Simulation summary

AlAsS2 (P2/c, monoclinic), at 6 gigapascals by DFT (LDA) => density of states within about 0.2 eV of the Fermi level 0.155 states/eV per atom
Ca2Zn6SiGe (Amm2, orthorhombic) by PET-OMat-S (machine-learned potential) => bulk modulus 60 GPa
intermetallic Fe3Pt2PdNi6 (Pmm2, orthorhombic) by MACE-MPA-0 (machine-learned potential) => shear modulus (Hill average) 92.90 GPa, Young's modulus (Hill average) 241.8 GPa, Poisson's ratio (Hill average) 0.301, longitudinal speed of sound in a polycrystal 5.390 km/s, transverse speed of sound in a polycrystal 2.873 km/s, elastic Debye temperature 411.8 K
Co3Si (cobalt silicide) (Pmmn, orthorhombic) by DFT-r2SCAN => density 8.069 g/cm³, mean distance to the nearest neighbour 2.417 Å, lattice constant a 4.006 Å, lattice constant b 4.876 Å, lattice constant c 4.318 Å, shortest distance from Co to another atom 2.416 Å
Hf6RhPb2 (P-62m), -1% uniaxial strain along [0001] by DFT-r2SCAN (remark: doubtful) => energy relative to the unstrained cell 0.715 meV/atom
MgZnSiAl2 (I4mm, tetragonal), uniaxial strain ε = +2% along [110] by DFT-r2SCAN => mean transverse strain -0.620 %
RbReF6 (rubidium rhenium fluoride) (R-3m, rhombohedral) by DFT-PBEsol => net magnetic moment 0.25 μB per atom
KBrF2 (R-3m, rhombohedral) by RS-DDH => calculated smallest direct gap 6.967 eV
AgZnGaS3 (silver zinc gallium sulfide) (Cm, monoclinic), -1% equibiaxial strain in (001) by PET-OMAD-S (machine-learned potential) => energy relative to the unstrained cell 1.168 meV/atom, mean in-plane stress, positive in tension -0.924 GPa
intermetallic WCoNi2 (I4/mmm, tetragonal) by DFT-HSE06 => mean Fermi velocity 4.500 10⁵ m/s
In5C3P (P63mc) by SevenNet-0 (machine-learned potential) => formation energy 0.74 eV per atom
VTe (Cmcm), +1% biaxial strain in the (001) plane by DFT-HSE06 => largest spin moment on one atom 2.417 μB
LaVO4 (lanthanum vanadium oxide) (I41/a, tetragonal) by DFT-PBEsol => elastic constant C33 188.9 GPa, elastic constant C44 50.42 GPa, Poisson's ratio (Hill average) 0.344, longitudinal speed of sound in a polycrystal 6.114 km/s, transverse speed of sound in a polycrystal 2.978 km/s, elastic Debye temperature 421.4 K
ZrTiTe4 (zirconium titanium telluride) (P2/m, monoclinic), uniaxial strain ε = +1% along [001] by r2SCAN+D3(BJ) => lattice constant a 6.582 Å, lattice constant b 3.880 Å, lattice constant c 6.805 Å, density 6.207 g/cm³, mean distance to the nearest neighbour 2.809 Å, shortest distance from Ti to its first shell of neighbours 2.787 Å [experiment: ZrTiTe4 (P2/m): c = 6.55 Å (X-ray diffraction, on the paper's own axes)]
C2H3As (Cmc21, orthorhombic) by PET-MAD-S 1.6+D3(BJ) (machine-learned potential) => volume 13.6 Å³ per atom
CdSnZnSe3 (cadmium tin zinc selenide) (P3m1, trigonal) by DFT-HSE06 (remark: doubtful: it includes the strain energy of another functional's geometry) => formation energy -0.49 eV per atom
intermetallic WNb2Mo4 (R3m, rhombohedral) by PET-OMAD-S (machine-learned potential) => bulk modulus 220 GPa
intermetallic Mg3InHf4Co6 (Pm, monoclinic) by PET-OMat-S (machine-learned potential) => formation energy -0.10 eV per atom
MnTe2 (manganese telluride) (P63mc, hexagonal), in the TiTe2 lattice by DFT (LDA) => net magnetic moment 0.96 μB per atom
CdSnP2 (cadmium tin phosphide) (P-4m2, tetragonal) by DFT-HSE06 (remark: doubtful: it includes the strain energy of another functional's geometry) => formation energy -0.12 eV per atom [experiment: CdSnP2 (I-42d): formation enthalpy = -89.8 kJ/mol]
SrInAlF6 (P312) by DFT-r2SCAN => elastic constant C44 7.95 GPa
Li3CuF6 (lithium copper fluoride) (R3, rhombohedral) by DFT-r2SCAN => volume 9.4 Å³ per atom
Eu2STe (P4/mmm), +1% uniaxial strain along [100] by DFT-r2SCAN => net magnetic moment 3.50 μB per atom
SnPt3Se8 (P-3m1) by rev-vdW-DF2 => volume 22.0 Å³ per atom